LDA gives trigonal Al3PAsSb [P3m1] a lattice parameter a of 4.055 angstrom and a length of lattice vector c of 9.959 angstrom.
PET-MAD-S 1.6 (machine-learned potential) gives Nb2C [Pnma] a mean atomic volume of 14.1 A^3/atom.
PET-OMat-S (machine-learned potential) predicts that Al6AsP5 [Cm] has a G_H of 45.77 GPa, a Young's modulus (Voigt–Reuss–Hill average) of 115.3 GPa, an ω_max(Γ) of the simulation cell of 426.9 1/cm, a mixing energy relative to AlP and AlAs in the F-43m structure of 2.323 meV/atom, a Hill-averaged Poisson ratio of 0.260 and a Vickers hardness H_V from an empirical formula of 6.911 GPa.
Experimentally, SiO2 (P3221) has a volume of 12.56 Å³/atom (diffraction). LDA predicts that α-quartz SiO2 [P3221] has a mean atomic volume of 11.4 A^3/atom.
In experiments on GeS (Pnma), a = 10.44, b = 3.65, c = 4.3 Å (diffraction, on the paper's own axes) and the density is 4.24 g/cm³ (orthorhombic). rev-vdW-DF2 gives orthorhombic GeS [Pnma] a lattice parameter a of 10.60 angstrom, a unit cell dimension b of 3.688 angstrom, a length of lattice vector c of 4.270 angstrom, a D_calc of 4.168 g/cc, an average nearest-neighbour interatomic distance of 2.457 angstrom and an average interlayer spacing of 5.298 angstrom.
PBEsol predicts that the orthorhombic CuCoCr(010) surface [Imm2] (8.7 Å thick layer) (remark: doubtful) has a surface energy γ of 3.15 J/m2.
AM05 gives tetragonal NbZr2VO8 [I-4] a total magnetic moment per atom of 0.17 Bohr magnetons per atom.
rVV10 gives an atomically thin sheet of rhombohedral B2CTe [R3m] (3 ML) an average nearest-neighbour interatomic distance of 1.801 angstrom, a thickness t measured between outermost atomic centres of 15.49 angstrom and an average interlayer spacing of 6.203 angstrom.
PBEsol gives tetragonal ordered Hf2.5Zr0.5N4 [I-4] an electron effective mass of 0.56 mₑ.
WC predicts that Y2AsBr3 [P4/mmm] has a DOS within ~0.4 eV of E_F of 0.245 states/eV per atom.
Experimentally, bulk GeO2 (hexagonal, quartz type, P3121) has a band gap of 6.6 eV. PBE0@PBE gives the (0001) surface of α-quartz GeO2 [P3221] (9.5 Å film) a calculated lowest direct band-gap energy E_dir of 6.266 eV.
PBE gives the trigonal AlInScN3(11-20) surface [P3m1] (9.4 Å thick layer) (remark: doubtful: it includes the strain energy of another functional's geometry) a surface energy γ of 2.00 J/m2.
Experiment gives W (Im-3m) a mean surface energy of 2.9 J/m² (crystal-vapour). PET-OMat-S (machine-learned potential) predicts that the α-W(110) surface (6.7 Å thick layer) has a surface energy γ of 3.18 J/m2.
r²SCAN gives monoclinic SnGeSiN4 [P21/m] a lattice parameter a of 8.094 angstrom, a unit cell dimension b of 3.120 angstrom and a length of lattice vector c of 8.196 angstrom.
r²SCAN predicts that the (110) surface of Pb2SSe [P4/mmm] (12.0 Å film) has a VBM depth below vacuum of 4.61 eV.
r2SCAN+D3(BJ) predicts that a sheet of Bi2S2Se (remark: doubtful) has a VBM depth below vacuum of 6.34 eV.
LDA predicts that Bi_Ge (site 3 of 3) in monoclinic SnSi4C2Ge3 [Cm] (on 1 of 9 sublattice sites) has a DOS within ~0.4 eV of E_F of 0.102 states/eV per atom.
PET-MAD-S 1.6 (machine-learned potential) gives Nb_Ta (next to 6 Te) in hexagonal TaSeTe [P-6m2] (on 1 of 8 sublattice sites) (remark: doubtful: it includes the strain energy of another functional's geometry) a ΔE_sub of -0.41 eV.
HSE06 gives tetragonal ordered Cd0.5Hg0.5S [P-4m2] a calculated bandgap energy of 0.98 eV.
LDA gives TaSiC2 [P3m1] (remark: doubtful: it includes the strain energy of another functional's geometry) an E_form of 0.02 eV atom⁻¹.
PBE predicts that orthorhombic Al12W2NbTi [Fmmm] has a DOS within ~0.4 eV of E_F of 0.309 states/eV per atom.
r²SCAN gives the tetragonal ordered Mg0.75Zn0.25O(110) surface [P4/mmm] (6.3 Å thick layer) an EA of 2.00 eV.
PBE predicts that the (100) surface of YAl3N4 [C2/m] (14.8 Å film) has an average nearest-neighbour interatomic distance of 1.985 angstrom, a separation of the film's two opposite outermost atomic planes of 13.91 angstrom and a minimum nearest-neighbour distance of 1.774 angstrom.
PBEsol gives As_Al[0] in monoclinic Al2GaAs3 [C2/m] (30-site supercell) a mean outward NN displacement Δr around the defect of 0.043 angstrom and a largest host-atom relaxation distance of 0.110 angstrom.
PBE+D3(BJ) predicts that the (110) surface of zinc-blende BP [F-43m] (9.6 Å film) has a VBM depth below vacuum of 5.56 eV.
PBEsol predicts that a (110) slab of SnZrS4 (thickness ≈ 8 Å, indexed as {100} in the underlying cubic cell, Te substituted for the outermost S) has an EA of 5.34 eV.
PBE+D3 gives the (10-10) surface of 4H-SiC [P63mc] (8.0 Å film, hydrogen-capped) (remark: doubtful: it includes the strain energy of another functional's geometry) a surface energy γ relative to the bulk crystal and gas-phase H2 of 0.049 J/m2.
PBEsol gives orthorhombic ordered HgS0.25Te0.75 [Fmm2] a mean atomic volume of 32.1 A^3/atom.
PBEsol predicts that As_Si in tetragonal CoNb4Si [P4/mcc] (on 1 of 4 sublattice sites) has a lattice parameter a of 6.140 angstrom, a length of lattice vector c of 4.977 angstrom, a mean distance between the dopant and its 10 nearest neighbours of 2.664 angstrom and an atomic volume change ΔΩ/Ω_0 of 0.515 %.
In the lab, WSi2 (I4/mmm) shows a formation enthalpy of -94.1 kJ/mol, or -0.325 eV/atom (298 K). PBEsol gives beta-WSi2 an E_form of -0.38 eV atom⁻¹.
PBEsol predicts that monoclinic AlGa2PAs2 [Cm] has an electron effective mass of 0.09 mₑ.
LDA predicts that orthorhombic In5CuNi6 [Pmm2] has a calculated bandgap energy of 0.00 eV.